Calculated properties

Ba2IRh2 (#194) was studied in r2SCAN, from the optical spectrum, where its plasma energy of the free electrons equals 1.85 eV.
MgMoO4 (Cmcm) was studied in r²SCAN, where its volume equals 13 Å³/atom. When MgMoO4 (C2/m) is measured, the volume is 13.23 Å³/atom (293 K, diffraction).